crystal	symmetry	system	measured	theory	remark	result
rock-salt NbC	Fm-3m	-	zone-centre TO phonon = 17 THz (zone-centre optical mode, TO and LO not distinguished)	BLYP	without LO-TO splitting	top zone-centre optical mode 473 cm^-1
Al2Fe3Si3O12	Ia-3d	-	a = 11.51 Å (almandite (garnet, S1_4))	LAK	-	lattice parameter along the a axis 11.583 Å
Ba2B10O17	P-1	-	-	PBE+D3	-	lattice parameter along the a axis 6.759 Å; lattice constant b 9.954 Å; cell parameter along the c axis 10.175 Å; lattice angle α 76.08 degrees; unit-cell angle β 82.76 degrees; γ 72.99 degrees
C1b NiMnSb	-	-	-	LDA	-	E_form -0.04 eV per atom
YVO4	I41/amd	-	-	r²SCAN	-	energy of cohesion 6.65 eV per atom
monoclinic tungsten(VI) oxide	P2_1/c	at the r²SCAN equilibrium geometry	band gap = 2.7 eV (indirect)	an optimally tuned hybrid with spin-orbit coupling	-	computed electronic band gap 3.21 eV
TiBi12O20	I23	-	-	LAK	-	compression modulus 57 GPa
ottemannite Sn2S3	Pnma	-	a = 8.878, b = 3.751, c = 14.02 Å (diffraction, on the paper's own axes)	r2SCAN0	-	lattice parameter along the a axis 9.161 Å; lattice constant b 3.727 Å; cell parameter along the c axis 14.575 Å
1T-ZrS2	P-3m1	-	refractive index = 3.14 (at 589 nm, middle principal value)	HSE06+D3	of the electrons alone, at long wavelengths	real part of the refractive index 2.83; optical anisotropy Δn 0.666
wittichenite Cu3BiS3	-	-	formation enthalpy = -210 kJ/mol (at 298 K, by electromotive force measurements)	BLYP	-	E_form -0.25 eV per atom
α-MoO3	Pnma	-	highest zone-centre phonon = 996 cm⁻¹ (orthorhombic alpha, 300 K, micro-Raman)	PBEsol	without LO-TO splitting	top zone-centre optical mode 1037 cm^-1
K3Cu3Th2S7	Cmcm	on the r2SCAN structure	optical gap = 2.49 eV (at an unstated temperature, by optical spectroscopy)	an optimally tuned hybrid with spin-orbit coupling	-	computed lowest direct bandgap 2.79 eV
CuAl2-type NiZr2	-	-	formation enthalpy = -93.61 kJ/mol (298 K, direct synthesis calorimetry)	HSEsol	-	E_form -0.29 eV per atom
γ'-molybdenum monocarbide	-	-	-	HSE06+D3	-	elastic stiffness c33 544 GPa; elastic stiffness c44 168 GPa; elastic stiffness c66 212 GPa
rock-salt cobalt monoxide	-	-	volume = 9.71 Å³/atom (diffraction)	PBE+D3	D3 may have made this false	atomic volume 9.7 Å³/atom
Ag6Mo10O33	P-1	-	volume = 13.71 Å³/atom (diffraction)	PBE+D3	-	atomic volume 13.5 Å³/atom
CaCu5-type lanthanum pentanickel	-	-	-	RPBE	-	site-resolved spin magnetic moment of Ni 0.40 μB
bromellite (beryllia)	-	-	formation enthalpy = -608.6 kJ/mol, or -3.154 eV/atom (298 K)	LAK	-	E_form -2.92 eV per atom
K2WO4 (dipotassium tungstate)	C2/m	-	formation enthalpy = -2.2362 eV/atom	r2SCAN, corrected for spin-orbit coupling	-	E_form -2.37 eV per atom
Dy2S3	Pnma	-	a = 7.282, b = 3.878, c = 15.14 Å (295 K, powder X-ray diffraction, on the paper's own axes)	B3LYP	-	lattice parameter along the a axis 7.561 Å; lattice constant b 3.902 Å; cell parameter along the c axis 15.247 Å
rock-salt europium(II) telluride	-	-	band gap = 2.0 eV (NaCl type, 4f to 5d(t2g) conduction band)	B3LYP	-	computed electronic band gap 2.12 eV
antifluorite lithium selenide	-	-	-	LAK	-	computed lowest direct bandgap 4.52 eV
Bi2Ga4O9	Pbam	-	a = 7.93, b = 8.305, c = 5.898 Å (300 K, diffraction, on the paper's own axes)	r2SCAN0	-	lattice parameter along the a axis 7.935 Å; lattice constant b 8.241 Å; cell parameter along the c axis 5.861 Å
Ca4LaO(BO3)3 (LaCOB)	Cm	-	-	optB88-vdW	-	elastic stiffness c33 156 GPa; elastic stiffness c44 31.3 GPa; elastic stiffness c66 46.8 GPa